First-principles data

compound; space group; case; functional; remark; result
Cu₂InAlTe₄; I4̄; -; HSE; -; mean atomic volume 29.1 Å^3/atom
CaCdGe₂N₄; Pc; -; r2SCAN+rVV10; -; "density 5.50 g/cc; formation energy with respect to competing phases 5 meV atom⁻¹; cohesive energy 4.37 eV atom⁻¹"
TlNdO₃; Ibca; -; HSE; 4f levels left out; calculated Eg^dir 2.26 eV
K2Cu2PtS4; C2/m; -; HSE; -; calculated Eg 0.30 eV
Be₂V₂O₇; P1̄; -; r2SCAN+rVV10; -; E_f -2.62 eV atom⁻¹
Lu₈Hf₃Se₁₈; C2; -; r2SCAN+D4; -; "shear modulus G 21 GPa; modulus of elasticity 52 GPa"
CaCu4P2; P42/mnm; -; r²SCAN; -; mean atomic volume 14.2 Å^3/atom
Cs₂LuYSi₂S₈; P1; -; an estimate of Ce³⁺'s light (PBEsol ΔSCF and a learned potential's force constants, scaled to measurement); -; estimated photon energy of 5d → 4f emission from trivalent cerium 2.63 eV
La₂Be₂O₅(112̄); C2/c; -; r²SCAN; -; surface energy γ 1.02 J m-2
gamma-InSe; R3m; neutral In vacancy; r2SCAN+rVV10; -; net moment change per monovacancy (ΔM_vac) 0.00 μB
MgW₄O₁₂; P1; -; r2SCAN+U; -; "density 7.63 g/cc; formation energy with respect to competing phases 79 meV atom⁻¹"
Nb5Ge3B; P63/mcm; (11-20) surface; r²SCAN; -; electron work function 4.48 eV